Simulation summary

In experiments on InAs (cubic, F-43m) at ambient pressure, the band gap is 0.36 eV (300 K). DFT-LDA predicts that NaCl-type InAs (at a pressure of 2 GPa) has a theoretical band gap of 0.00 eV.

HSE06+D3 gives C6H5BrN2 (P-1) (at 4 GPa) a theoretical band gap of 2.80 eV.

In the lab, SnNi2Nb (Fm-3m) shows a band gap of 0 eV (a metal, no gap). rSCAN gives Heusler SnNi2Nb a theoretical band gap of 0.00 eV.

rSCAN predicts that trigonal Mg5HgSe4Te2 (P3m1) has a theoretical band gap of 1.01 eV.

rVV10 gives triclinic C16H10O4S10 (P-1) a theoretical band gap of 0.60 eV.

hybrid DFT (HSE06) predicts that NbVO5 (P4/nmm) has a theoretical band gap of 3.05 eV.

DFT (PBEsol) predicts that YCuSi (P63/mmc) has a theoretical band gap of 0.00 eV.

DFT (r2SCAN) predicts that rhombohedral AlFe4VSi2 (R3m) (ε_[0001] = -0.8%, uniaxial) has a theoretical band gap of 0.00 eV.